Simulation summary

According to DFT-PBEsol, AlMn2 (#69) has a length of lattice vector a of 3.899 Å, a unit-cell edge length b of 3.900 Å, a lattice parameter c of 8.847 Å, a density of 6.758 g/cm^3, an average nearest-neighbor distance ⟨d_NN⟩ of 2.393 Å and a Mn–neighbour distance averaged over the 8 closest atoms of 2.420 Å.

According to DFT-r2SCAN, CuRh5 (#123) (under 12 GPa) has a length of lattice vector a of 2.655 Å, a lattice parameter c of 10.93 Å, a density of 12.45 g/cm^3, an average nearest-neighbor distance ⟨d_NN⟩ of 2.601 Å, a shortest Cu–neighbor distance in the first coordination shell of 2.565 Å and a maximum distance from Cu to its first-shell neighbors of 2.655 Å.

According to DFT-HSE06, BBaCuSe3 (#12) has a length of lattice vector a of 12.04 Å, a unit-cell edge length b of 6.904 Å, a lattice parameter c of 8.086 Å, a density of 4.870 g/cm^3, an average nearest-neighbor distance ⟨d_NN⟩ of 2.236 Å and a lattice angle β of the conventional cell of 114.4 °.

At the DFT-r2SCAN level, Ag2CuSiTe4 (I-42m) shows a length of lattice vector a of 5.937 Å, a lattice parameter c of 13.03 Å, a density of 5.914 g/cm^3, an average nearest-neighbor distance ⟨d_NN⟩ of 2.606 Å, a shortest Si–neighbor distance in the first coordination shell of 2.553 Å and a maximum distance from Si to its first-shell neighbors of 2.553 Å.

At the DFT-r2SCAN level, ZnIn2TiO6 (R3) shows a length of lattice vector a of 5.313 Å, a lattice parameter c of 14.19 Å, a density of 6.302 g/cm^3, an average nearest-neighbor distance ⟨d_NN⟩ of 1.968 Å and an In–neighbour distance averaged over the 6 closest atoms of 2.178 Å.

At the DFT-r2SCAN level, CoCu2NPd (#123) (under biaxial strain of -1.5% in the (001) plane) shows a length of lattice vector a of 3.854 Å, a lattice parameter c of 3.759 Å, a density of 9.115 g/cm^3, an average nearest-neighbor distance ⟨d_NN⟩ of 2.061 Å, a shortest N–neighbor distance in the first coordination shell of 1.879 Å and a maximum distance from N to its first-shell neighbors of 1.927 Å.

At the DFT-r2SCAN level, Au5Sn (R32) (+0.75% uniaxial strain along [0001]) shows a length of lattice vector a of 5.116 Å, a lattice parameter c of 14.63 Å, a density of 16.58 g/cm^3, an average nearest-neighbor distance ⟨d_NN⟩ of 2.930 Å, a shortest Sn–neighbor distance in the first coordination shell of 2.954 Å and a maximum distance from Sn to its first-shell neighbors of 2.982 Å. In the lab, unstrained Au5Sn (ζ', hcp, R32) shows a density of 17.08 g/cm³. In the lab, unstrained Au5Sn (R32) shows a = 5.092, c = 14.333 Å (diffraction).

At the DFT-r2SCAN level, GaIn3P3Sb (#160) shows a length of lattice vector a of 4.217 Å, a lattice parameter c of 41.27 Å, a density of 4.929 g/cm^3, an average nearest-neighbor distance ⟨d_NN⟩ of 2.518 Å, a shortest Sb–neighbor distance in the first coordination shell of 2.611 Å and a maximum distance from Sb to its first-shell neighbors of 2.829 Å.